First-principles data

| Compound | Symmetry | System | experimental value | Functional | Remark | Cell volume per atom [Å3/atom] |
|---|---|---|---|---|---|---|
| orthorhombic Ge₂PdPt₅Si | Amm2 | +2.4% (001) biaxial strain | - | GGA-PBEsol | - | 15.1 |
| Sn4SiGe5 | Imm2 | +3% biaxial strain in the (001) plane | - | GFN1-xTB (tight binding) | - | 27.7 |
| triclinic AuF₆O₂ | P1̄ | pressure: 8 GPa | AuF6O2 (P-1) at ambient pressure: volume = 13.27 Å³/atom (diffraction) | r2SCAN+D3(BJ) | - | 10.6 |
| perovskite F₃NaZn | - | - | volume = 11.72 Å³/atom (293 K, diffraction) | LDA | - | 11.0 |
| orthorhombic MoSi₆W₂ | C222 | - | - | r2SCAN+rVV10 | - | 13.3 |
| 4H-Ge | - | +3% (0001) biaxial strain | unstrained Ge (Fd-3m): volume = 22.63 Å³/atom (298 K, diffraction) | Tersoff (force field) | - | 23.8 |
| rhombohedral HfO₄Si | R3̄m | - | HfO4Si (I41/amd): volume = 10.73 Å³/atom (diffraction) | SevenNet-l3i5 (machine-learned potential) | - | 9.3 |
| tetragonal InO₆Sn₂Ta | P4/mmm | - | - | MS2 | - | 13.6 |
| Li3Zn | I4/mmm | - | - | GGA-PBEsol | - | 15.9 |
| monoclinic Cd₄Pt₃ | C2/m | -1% (001) biaxial strain | - | GGA-PBE | - | 20.9 |
| orthorhombic O₆Si₂Zr | C222 | +3% (001) biaxial strain | - | GGA-PBE | - | 17.8 |
| orthorhombic MoReS₂Te₂ | Imm2 | +1% (001) biaxial strain | - | PET-OMAD-S (machine-learned potential) | - | 21.6 |
| LaPd3Se4 | Pm-3n | +0.75% biaxial strain in the (110) plane | - | PET-MAD-S 1.6 (machine-learned potential) | - | 22.1 |
| rhombohedral Cl₃Li₂ | R3̄c | - | - | WC | - | 18.9 |
| monoclinic LaO₄Ta | - | uniaxial strain ∥ [100]: +0.75% | unstrained LaO4Ta (P21/c): volume = 13.58 Å³/atom (diffraction) | GGA-PBEsol | - | 13.5 |
| monoclinic GeIrPtSi | P2₁/m | uniaxial strain ∥ [010]: -1.5% | - | GGA-PBEsol | - | 15.1 |
| trigonal O₃P₂ | P3̄m1 | - | O3P2 (P21/m): volume = 16.60 Å³/atom (diffraction) | PW91 | - | 17.4 |
| orthorhombic CdO₂Sn | Pmm2 | - | - | PBE+D3(BJ) | - | 16.5 |
| TiCo2Al2 | I4mm | - | - | GGA-PBEsol | - | 12.4 |
| Ca3TiCAs2 | P-6m2 | - | - | SevenNet-l3i5 (machine-learned potential) | doubtful: it relaxed to a cell whose proportions differ from the given one's by over 8% | 22.8 |
| rhombohedral B₆P | R3̄m | -1% (101̄0) biaxial strain | - | CHGNet 0.3.0 (machine-learned potential) | - | 8.7 |
| Nb3ReS4Se4 | P3m1 | at 4 GPa | - | PBE+D3(BJ) | - | 18.2 |
| ZrNiGe2 | Pmn21 | +1.5% biaxial strain in the (001) plane | - | GGA-PBE | - | 16.9 |
| rhombohedral Ga₂NP | R3m | - | - | GGA-PBE | - | 16.1 |